Calculated properties

PBEsol predicts that NaLiTa2S6 (space group R32) (at 5 GPa) has a volume of 18.7 Å³/atom.

rev-vdW-DF2 gives V$_2$O$_5$ (space group Cmcm, orthorhombic) a volume of 14.5 Å³/atom. In the lab, V2O5 (Pmmn) shows a volume of 12.65 Å³/atom (diffraction).

PET-MAD-S 1.6 (machine-learned potential) predicts that antifluorite Rb$_2$Se (+2.4% biaxial strain in the (110) plane) has a volume of 44.5 Å³/atom. Experimentally, unstrained Rb2Se (Fm-3m) has a volume of 42.97 Å³/atom (diffraction).

optB88-vdW predicts that Ga2BiBr (space group P-6m2) has a volume of 32.1 Å³/atom.

PBEsol gives RuIrCu4Al6 (space group P2/m) a volume of 14.0 Å³/atom.

PBE predicts that Al2O3 (space group R-3) has a volume of 9.2 Å³/atom. Measurements on Al2O3 (R-3c) find a volume of 8.47 Å³/atom (diffraction).

r2SCAN gives Ni$_2$Cu$_3$Al$_5$ (space group P4/mmm, tetragonal) a volume of 12.4 Å³/atom.

MACE-MPA-0 (machine-learned potential) predicts that rutile TiO2 (space group P42/mnm) (+1% uniaxial strain along [001]) has a volume of 10.7 Å³/atom. In experiments on unstrained TiO2 (P42/mnm), the volume is 10.38 Å³/atom (diffraction).

PBE predicts that ZrTaSe$_2$Te$_2$ (space group P2/m, monoclinic) has a volume of 28.6 Å³/atom.

rigid-ion Morse (force field) predicts that GeSi$_2$O$_6$ (space group C222, orthorhombic) (+1% uniaxial strain along [100]) has a volume of 14.9 Å³/atom.

r2SCAN+D3(BJ) predicts that PbSiAs2 (space group R3m) (at 3 GPa) has a volume of 26.3 Å³/atom.

PBEsol predicts that Cd$_3$Se$_2$Te (space group Cmc2$_1$, orthorhombic) has a volume of 30.1 Å³/atom.

PET-MAD-S 1.6 (machine-learned potential) predicts that LaNiLi (space group P$\bar{6}$2m, hexagonal) has a volume of 20.1 Å³/atom.

PBE predicts that galena (PbS) has a volume of 27.0 Å³/atom. When it is measured, the volume is 25.86 Å³/atom (120 K, diffraction).

LDA predicts that Sb$_2$AlP$_2$As (space group Cm, monoclinic) has a volume of 26.3 Å³/atom.

PBEsol gives Na6S5O (space group P31m) (+3.6% biaxial strain in the (0001) plane) a volume of 22.4 Å³/atom.

MACE-MPA-0 (machine-learned potential) gives Mg$_2$Co (space group P6$_2$22, hexagonal) a volume of 17.2 Å³/atom.

rev-vdW-DF2 gives beta-Bi$_2$Pd a volume of 24.8 Å³/atom. When Bi2Pd (I4/mmm) is measured, the volume is 24.46 Å³/atom (diffraction).

PBEsol predicts that HfCrN2 (space group P-6m2) has a volume of 9.8 Å³/atom.

revTPSS gives 15R-SiC (space group R3m, rhombohedral) a volume of 10.3 Å³/atom. Measurements on SiC (P3m1) find a volume of 10.33 Å³/atom (diffraction).

PBEsol predicts that Sr$_6$GaN$_5$ (space group P6$_3$/mcm, hexagonal) (+3% biaxial strain in the (0001) plane) has a volume of 21.5 Å³/atom. In experiments on unstrained Sr6GaN5 (P63/mcm), the volume is 20.85 Å³/atom (173 K, diffraction).

PBE gives TaIrO$_4$ (space group Cmmm, orthorhombic) a volume of 11.6 Å³/atom.

PBE gives half-Heusler YPdBi (+1% uniaxial strain along [110]) a volume of 25.4 Å³/atom.

PBE gives KNaH$_4$N$_2$ (space group Pm, monoclinic) a volume of 13.0 Å³/atom.

PET-OMat-S (machine-learned potential) gives Cd$_2$AsCl (space group R3m, rhombohedral) a volume of 31.3 Å³/atom.

LDA gives ordered ZnS$_{0.5}$Se$_{0.5}$ (space group P3m1, trigonal) a volume of 20.0 Å³/atom.

PBEsol gives Ga$_5$AlP$_6$ (space group C222, orthorhombic) a volume of 20.2 Å³/atom.

PBEsol gives La2NiTiO6 (space group P4/mmm) (at 6 GPa) a volume of 11.2 Å³/atom.

GFN1-xTB (tight binding) predicts that Si3C2 (space group Imm2) (at 5 GPa) has a volume of 13.0 Å³/atom.

PET-OMAD-S (machine-learned potential) gives LaCuOS (space group P4/nmm) (+1% biaxial strain in the (001) plane) a volume of 16.4 Å³/atom. In experiments on unstrained LaCuOS (P4/nmm), the volume is 17.00 Å³/atom (diffraction).

GFN1-xTB (tight binding) predicts that ordered Ge$_{0.7}$Si$_{0.3}$ (space group R3m, rhombohedral) (at 1 GPa) has a volume of 23.3 Å³/atom.

rigid-ion Morse (force field) predicts that SnSi3O8 (space group C2) (+3% biaxial strain in the (001) plane) has a volume of 15.9 Å³/atom.